Simulation summary

MACE-MPA-0 (machine-learned potential) predicts that Hf5CO4 (R-3m) has a B_0 of 252 GPa.
GGA-PBEsol predicts that InAlO3 (R-3c) has a B_0 of 197 GPa.
GGA-PBEsol predicts that Tl2IBr (P4/mmm) has a B_0 of 19 GPa.
PET-MAD-S 1.6 (machine-learned potential) gives Sr2ZnH6 (I4/mmm) a B_0 of 41 GPa.
LDA gives SnAlS2F (P4/mmm) a B_0 of 99 GPa.
EAM (force field) predicts that Fe2Co3Pt (Cmmm) (remark: doubtful: the cell is unstable against strain in DFT) has a B_0 of 226 GPa.
Experimentally, SiO2 (P3221) has a bulk modulus of 36.6 GPa (quartz). Vashishta (force field) gives α-quartz SiO2 (P3221) a B_0 of 38 GPa.
PET-OMAD-S (machine-learned potential) predicts that ordered W0.75Mo0.25Ge0.75Si1.25 (P4mm) has a B_0 of 199 GPa.
Measurements on Ta (Im-3m) find a bulk modulus of 196 GPa (298 K). GGA-PBEsol predicts that Ta (Im-3m) has a B_0 of 209 GPa.
rigid-ion Morse (force field) gives CaNiO2 (R-3m) (remark: doubtful: it relaxed to a cell whose proportions differ from the given one's by over 8%) a B_0 of 145 GPa.
LAK predicts that BeSeO4 (I-4) has a B_0 of 36 GPa.
In experiments on Mn3Pt (Pm-3m), the bulk modulus is 111 GPa. GGA-PBE predicts that Mn3Pt (Pm-3m) (remark: not the ground state) has a B_0 of 250 GPa.
CHGNet 0.3.0 (machine-learned potential) gives BaSrCrO3 (Imm2) (remark: not the ground state; doubtful: it relaxed to a cell whose proportions differ from the given one's by over 8%) a B_0 of 81 GPa.
MACE-MPA-0 (machine-learned potential) predicts that L21 Ru2HfSn has a B_0 of 221 GPa.
MACE-MPA-0 (machine-learned potential) gives Nb4VN5 (I4/mmm) a B_0 of 269 GPa.
When InTe (I4/mcm) is measured, the bulk modulus is 28.7 GPa (high-pressure diffraction). GGA-PBE predicts that InTe (Pnnm) has a B_0 of 18 GPa.
GGA-PBEsol gives ordered Hf0.5Zr0.5N (P4/mmm) a B_0 of 278 GPa.
In the lab, AlAs (F-43m) shows a bulk modulus of 78.1 GPa. PET-MAD-S 1.6 (machine-learned potential) predicts that rock-salt AlAs (Fm-3m) has a B_0 of 87 GPa.
MACE-MPA-0 (machine-learned potential) gives Mn2Cu3Ni3 (P-4m2) a B_0 of 152 GPa.
Measurements on Te (P3121) find a bulk modulus of 24 GPa. LDA gives Te-I a B_0 of 45 GPa.
Measurements on CaMg2Bi2 (P-3m1) find a bulk modulus of 37 GPa (synchrotron XRD in a diamond anvil cell). r²SCAN predicts that CaMg2Bi2 (P-3m1) has a B_0 of 39 GPa.
In the lab, LaTe (Fm-3m) shows a bulk modulus of 60.6 GPa. GGA-PBEsol predicts that rock-salt LaTe has a B_0 of 62 GPa.
LDA gives ordered In1.5Ga0.5AsBi (R3m) a B_0 of 49 GPa.
PET-MAD-S 1.6 (machine-learned potential) predicts that Sc3YGaN5 (R3m) has a B_0 of 190 GPa.